At the rVV10 level, C5Cl3MnO5Sn (space group P21/c) (-2% biaxial strain in the (001) plane) shows an E<sub>strain</sub> of 1.219 meV atom⁻¹ and a mean in-plane normal stress in the tension-positive convention of -0.539 GPa. At the HSE06 level, BiUTe (space group P4/nmm) (+3% biaxial strain parallel to (001), zero out-of-plane strain) shows a net magnetic moment μ of 0.94 μB/atom. When unstrained BiUTe (P4/nmm) is measured, the saturation moment per atom is 0.7333 μB (single crystal, along c, 2 K, VSM magnetisation against field). At the PBEsol level, BeNa<sub>2</sub>GeSb<sub>2</sub> (space group P3m1) shows an enthalpy of formation of -0.16 eV per atom. At the MS-B86bl level, ordered NbSe<sub>0.5</sub>S<sub>0.5</sub> (space group Cm) (biaxially strained by +1% in the (001) plane) shows a density of states within about 0.4 eV of the Fermi energy of 0.645 states/eV per atom. At the HSE06 level, In4Al2NAs5 (space group P3m1) (at 1.5 GPa) shows a computed E<sub>gap</sub> of 0.00 eV. According to HSE06, Sc<sub>2</sub>GeO<sub>4</sub> (space group Fd-3m) (at 16 GPa) has an atomic volume of 12.0 Å^3/atom. At the PBEsol level, Cu<sub>2</sub>MgBaP<sub>2</sub> (space group P-3m1) (biaxially strained by +3% in the (10-10) plane) shows an atomic volume of 18.9 Å^3/atom. According to HSE06, In<sub>2</sub>AgAu<sub>2</sub>Pt (space group R3m) has a density of states within about 0.2 eV of the Fermi energy of 0.333 states/eV per atom. According to rev-vdW-DF2, La<sub>2</sub>Te<sub>2</sub>S (space group R-3m) (biaxially strained by +3% in the (0001) plane) has a harmonic mean of the directional hole effective masses of 1.152 m₀, an E<sub>strain</sub> of 10.44 meV atom⁻¹ and a mean in-plane normal stress in the tension-positive convention of 1.551 GPa. At the r²SCAN level, SmBaGe<sub>2</sub> (space group Cmcm) shows a net magnetic moment μ of 1.54 μB/atom. According to PET-OMat-S (machine-learned potential), Fe2Pt5Ni2Si (space group P4/mmm) has an enthalpy of formation of -0.20 eV per atom. According to r2SCAN+D3(BJ), C<sub>6</sub>H<sub>2</sub>Cl<sub>2</sub>N<sub>2</sub>O (space group P2<sub>1</sub>2<sub>1</sub>2<sub>1</sub>) (remark: doubtful) has a harmonic mean of the directional hole effective masses of 7.514 m₀. At the r²SCAN level, Pt5Al3 (space group Pbam) shows a computed E<sub>gap</sub> of 0.00 eV. At the PBEsol level, AuK<sub>4</sub>I<sub>2</sub>Cl (space group Imma) shows an enthalpy of formation of -1.30 eV per atom. According to r²SCAN, Cu<sub>4</sub>PtRh<sub>3</sub> (space group P2/m) has a density of states within about 0.2 eV of the Fermi energy of 0.825 states/eV per atom. According to SevenNet-l3i5 (machine-learned potential), Co6BSnPb (space group P42/mmc) has an enthalpy of formation of -0.04 eV per atom. According to OFR2, RuTiAs (space group P-62m) has a density of states within about 0.2 eV of the Fermi energy of 0.750 states/eV per atom. At the r²SCAN level, ordered YP<sub>0.2</sub>As<sub>0.8</sub> (space group Immm) (in the unit cell of La<sub>5</sub>PAs<sub>4</sub>) shows a density of states within about 0.2 eV of the Fermi energy of 0.034 states/eV per atom. According to PBEsol, MnBa<sub>2</sub>P<sub>2</sub>O<sub>8</sub> (space group C2/m) (biaxially strained by -0.8% in the (001) plane) has a highest spin moment of any atom of 4.167 μ_B, an E<sub>strain</sub> of 0.970 meV atom⁻¹ and a mean in-plane normal stress in the tension-positive convention of -1.218 GPa. According to r²SCAN, PdNi5Te6Se2 (space group R3m) (at 1 GPa) has a volumetric strain of -1.120 %. According to PBEsol, Cr<sub>3</sub>As<sub>2</sub>O<sub>8</sub> (space group P-1) (in the unit cell of Cu<sub>3</sub>As<sub>2</sub>O<sub>8</sub>) has a net magnetic moment μ of 0.92 μB/atom. According to r²SCAN, NiRb<sub>3</sub>O<sub>2</sub> (space group P4<sub>2</sub>/mnm) (+1.5% [110] uniaxial strain) has a density of states within about 0.4 eV of the Fermi energy of 0.466 states/eV per atom, a degree of spin polarisation around E<sub>F</sub> of -99.93 %, a highest spin moment of any atom of 0.794 μ_B, an E<sub>strain</sub> of 35.03 meV atom⁻¹ and a uniaxial normal stress (compression negative) of 0.944 GPa. At the PBEsol level, ScYCO (space group P6<sub>3</sub>mc) shows an enthalpy of formation of -1.87 eV per atom. At the TM level, PbPd<sub>5</sub>As (space group P4/mmm) (remark: doubtful: it includes the strain energy of another functional's geometry) shows an enthalpy of formation of -0.37 eV per atom. At the PBEsol level, Sn<sub>4</sub>Ru<sub>6</sub>Pd (space group P3m1) shows a density of states within about 0.4 eV of the Fermi energy of 1.002 states/eV per atom, a degree of spin polarisation around E<sub>F</sub> of -5.05 % and a highest spin moment of any atom of 0.529 μ_B. According to PBEsol, ordered Sn<sub>0.5</sub>Si<sub>0.5</sub>C<sub>2</sub>N<sub>4</sub> (space group P-43m) has an atomic volume of 24.4 Å^3/atom. At the HSE06 level, BiSnY<sub>4</sub>S<sub>2</sub> (space group P2/m) shows an elastic Debye temperature θ<sub>D</sub> of 293.9 K. At the r²SCAN level, VZr<sub>3</sub>C<sub>3</sub>N (space group R3m) shows a crystal density of 6.608 g/cc, an average nearest-neighbor distance ⟨d<sub>NN</sub>⟩ of 2.240 Å, a lattice parameter along the a axis of 3.238 Å, a c of 31.11 Å and an average distance from the Zr site to its 6 nearest neighbors of 2.309 Å. According to TPSS, TiTe<sub>2</sub> (space group P6<sub>3</sub>mc) has a density of states within about 0.2 eV of the Fermi energy of 0.496 states/eV per atom. At the MACE-MPA-0 (machine-learned potential) level, AlCuPt<sub>2</sub> (space group P2/m) (-1% [001] uniaxial strain) shows an atomic volume of 14.4 Å^3/atom. At the SevenNet-l3i5 (machine-learned potential) level, MgPb2Zn3Te6 (space group P3m1) shows an atomic volume of 35.5 Å^3/atom. At the r²SCAN level, WNb<sub>6</sub>TaC<sub>4</sub> (space group P3m1) shows a crystal density of 9.691 g/cc, an average nearest-neighbor distance ⟨d<sub>NN</sub>⟩ of 2.182 Å, a lattice parameter along the a axis of 3.122 Å, a c of 19.70 Å and an average distance from the W site to its 3 nearest neighbors of 2.135 Å.